At the DFT-r2SCAN level, the (010) surface of IrCo₅ (Cm, #8) (5.1 Å thick) shows a work function Φ of 4.6 eV.

At the DFT-r2SCAN level, a (010) film of CaMg₅Sn₆ (film thickness ca. 14 Å, Miller indices {110} referred to the underlying tetragonal lattice) shows a calculated band gap of 0.0 eV.

At the DD-r2SCANH level, As substituting for P in TaPO5 (P4/nmm) (1 in 8) shows a calculated largest eigenvalue gap in the neighborhood of the Fermi level of 6.671 eV and a calculated electronic gap between occupied and empty levels of 6.671 eV.

At the AK13 level, sulfur at the oxygen position (site 3 of 3) in barium manganese trioxide (BaMnO₃) (R3m, #160) (1 out of 18) shows a total spin moment per cell of 5.998 μB and a maximum local spin moment of 2.950 μB.

According to r2SCAN+D3(BJ), phosphorus at the sulfur position (next to 3 Mo) in TaMoSSe₃ (P3m1, #156) (1 out of 6) has a lattice parameter a of 3.352 Å, a unit-cell parameter c of 25.40 Å, a mean distance between the dopant and its 3 nearest neighbours of 2.418 Å and a relative change in mean atomic volume of -0.117 %.

According to DFT-r2SCAN, chromium at the tungsten position in WTi₂VC₄ (P1̄, #2) (1 out of 4) has an average DOS within approximately ±0.4 eV of the Fermi level of 0.355 states/eV per atom, an electron spin polarization in an energy window around EF of -4.72 %, a total spin moment per cell of 1.698 μB and a maximum local spin moment of 1.963 μB.

At the DFT-r2SCAN level, ScIn₂Ga₄AlAs₈ (Pm, #6) shows a volume of 25 Å3/atom.

At the DFT-HSE06 level, Cs₂LiSb (Cmcm, #63) shows a strong-absorption edge at α = 10 × 10⁴ cm⁻¹ of 2.171 eV, a reflectance at 589 nm of 29.75 %, an index of refraction at 589 nm of 3.361, an extinction coefficient k at 589 nm of 0.343, an index of refraction at 193 nm of 1.068 and an extinction coefficient k at 193 nm of 0.967.

According to DFT-HSE06, orthorhombic calcium metagermanate perovskite has a calculated band gap of 3.9 eV.

At the DFT-PBEsol level, Pt8Sb (C2/m) shows a calculated band gap of 0.0 eV.

According to DFT-r2SCAN, neutral calcium on the gold site in BaCaAu₂ (Fm3̄m, #225) (32 atoms per supercell) has an average DOS within approximately ±0.4 eV of the Fermi level of 0.648 states/eV per atom.

At the MS-B86bl level, the (010) surface of ScPdAg (Cmcm, #63) (13.7 Å thick) shows a calculated band gap of 0.0 eV.

At the DFT-HSE06 level, Au4Cu5Zn (C2/m) shows an average DOS within approximately ±0.2 eV of the Fermi level of 0.224 states/eV per atom.

At the DFT (LDA) level, tin at the antimony position in Sc₂Ti₂BiSb (I4mm, #107) (1 out of 5) shows an average DOS within approximately ±0.4 eV of the Fermi level of 1.194 states/eV per atom.

At the DFT (LDA) level, carbon at the selenium position (6-fold site) in Ti₃Se₄ (P6₃/m, #176) (1 out of 16) (remark: doubtful: the average over energy may be far from the value at the Fermi level itself, and can even change the other way) shows an average DOS within approximately ±0.4 eV of the Fermi level of 0.648 states/eV per atom.

According to DFT-r2SCAN, W₂CoRuCu₃Ni (C2/m, #12) has a volumetric mass density of 12.71 g/cm3, a mean nearest-neighbour (NN) spacing of 2.554 Å, a lattice parameter a of 7.374 Å, a unit-cell parameter b of 7.068 Å, a unit-cell parameter c of 5.358 Å and a lattice angle β of the conventional cell of 133.4 degrees.

At the DFT-r2SCAN level, HfZr₃O₈ (I4̄2m, #121) shows a bulk modulus of 194 GPa.

According to SOGGA, V₂MoRu₃ (P4/mmm, #123) has an average DOS within approximately ±0.2 eV of the Fermi level of 1.034 states/eV per atom.

At the DFT (LDA) level, NbV3Cr2Co2 (I4mm) shows an average DOS within approximately ±0.4 eV of the Fermi level of 1.204 states/eV per atom and a maximum local spin moment of 0.000 μB.

At the r2SCAN+SOC level, the (100) surface of Pt₇Sn₃ (C2/m, #12) (22.8 Å thick) shows a work function Φ of 4.5 eV.

At the DFT-r2SCAN level, the neutral nickel vacancy (site 3 of 5) in TaNi₁₄Ga (P4/mmm, #123) (32 atoms per supercell) shows an average DOS within approximately ±0.4 eV of the Fermi level of 0.959 states/eV per atom, an electron spin polarization in an energy window around EF of -63.45 %, a total spin moment per cell of 12.81 μB and a maximum local spin moment of 0.997 μB.

According to rVV10, a sheet of Sc₂PTe₂ (R3̄m, #166) (2 ML) has a work function Φ of 5.6 eV.

According to DFT-HSE06, In2Al5P3As4 (P1) has a calculated largest eigenvalue gap in the neighborhood of the Fermi level of 1.922 eV and a calculated electronic gap between occupied and empty levels of 1.922 eV.

According to DFT-HSE06, fergusonite YNbO4 (C2/c) has a calculated largest eigenvalue gap in the neighborhood of the Fermi level of 5.215 eV and a calculated electronic gap between occupied and empty levels of 5.215 eV. Measurements on it find a band gap of 4.55 eV (monoclinic fergusonite, powder, UV-vis diffuse reflectance).

According to DFT-r2SCAN, neutral hydrogen at an interstitial site in SrCoO₆At (P312, #149) (27 atoms per supercell) has a maximum change in position of a host atom of 0.041 Å.

According to r2SCAN+SOC, F substituting for O (3-fold site) in SrCu2O3 (Cmmm) (8.33% F) has an average DOS within approximately ±0.4 eV of the Fermi level of 0.301 states/eV per atom.

According to DFT-PBEsol, the (100) surface of ErNi₂Ge₂ (I4/mmm, #139) (4.0 Å thick) has a specific surface energy of 1.4 J/m².

At the DFT-HSE06 level, Mn₃Co₂IrSi₆ (C2/m, #12) shows a volume of 11 Å3/atom.

According to r2SCAN+D3(BJ)-ATM, SrCaRu₄Ga₁₀ (C2/m, #12) has a volume of 18 Å3/atom.

According to PET-MAD-S 1.6 (machine-learned potential), Fr₄Mg₂SeS₃ (Cm, #8) (remark: doubtful: it relaxed to a cell whose proportions differ from the given one's by over 8%) has a formation energy of -1.4 eV atom⁻¹.

At the PET-OMAD-S (machine-learned potential) level, Hf₄Zr₂GaBi₂ (Amm2, #38) shows a Debye temperature from elastic constants of 242.4 K.

At the DFT-PBEsol level, gallium at the cobalt position in Mn₇Co (Fm3̄m, #225) (1 out of 4) (remark: doubtful) shows an energy of substitution of -0.1 eV.